ScMg4Sr in F-43m, +1.6% strain applied along the [110] axis
functional: WC
volume: 26 Å³ per atom

SrH2PbO2Cl2 in Cm
functional: hybrid DFT (HSE06)
volume: 18 Å³ per atom

CaF2 in Pnnm
functional: DFT-PBEsol
volume: 16 Å³ per atom
observed: CaF2 (Fm-3m): volume = 13.59 Å³/atom (diffraction)

SnSi7 in Pmm2, P = 1.5 GPa
functional: LAK
volume: 22 Å³ per atom